{"compound": "PbCdSSe", "space_group": "R3m, No. 160", "method": "PET-MAD-S 1.6 (machine-learned potential)", "K_0 [GPa]": 61}
{"compound": "CaGe2Br6", "space_group": "R-3m, No. 166", "method": "rVV10", "K_0 [GPa]": 20}
{"compound": "SrAlSn", "space_group": "P-6m2, No. 187", "method": "HSE06", "K_0 [GPa]": 43}
{"compound": "WMoTeSe3", "space_group": "Pm, No. 6", "method": "rVV10", "K_0 [GPa]": 47}
{"compound": "NiAs-type MgSe", "space_group": "P63/mmc", "lab value": "MgSe (Fm-3m): bulk modulus = 62.8 GPa (powder, energy-dispersive X-ray diffraction under pressure)", "method": "PBEsol", "K_0 [GPa]": 65}
{"compound": "CsRbAuCl", "space_group": "F-43m", "method": "PBEsol", "K_0 [GPa]": 16}
{"compound": "ordered Sc0.875Ga0.125N", "space_group": "P4/mmm, No. 123", "method": "PET-OMAD-S (machine-learned potential)", "K_0 [GPa]": 192}
{"compound": "KAgF6", "space_group": "R-3m, No. 166", "method": "PBEsol", "K_0 [GPa]": 18}
{"compound": "Sc3Pt2Au", "space_group": "P4/mmm, No. 123", "method": "PET-OMat-S (machine-learned potential)", "K_0 [GPa]": 120}
{"compound": "NiCuIn4", "space_group": "P4/mmm, No. 123", "method": "HSE06", "K_0 [GPa]": 76}
{"compound": "Mg4IrCu", "space_group": "I422, No. 97", "method": "PET-OMat-S (machine-learned potential)", "K_0 [GPa]": 66}
{"compound": "Ta2W3Mn", "space_group": "R-3m", "method": "PBEsol", "K_0 [GPa]": 261}
{"compound": "Li2AgSn", "space_group": "F-43m, No. 216", "method": "PET-OMAD-S (machine-learned potential)", "K_0 [GPa]": 52}
{"compound": "NbMoSiGe", "space_group": "Pmm2, No. 25", "method": "PET-OMAD-S (machine-learned potential)", "K_0 [GPa]": 171}
{"compound": "TaPt", "space_group": "R-3m, No. 166", "method": "PBEsol", "K_0 [GPa]": 254}
{"compound": "BaPbMgO2Br2", "space_group": "Cm, No. 8", "method": "SevenNet-l3i5 (machine-learned potential)", "K_0 [GPa]": 29}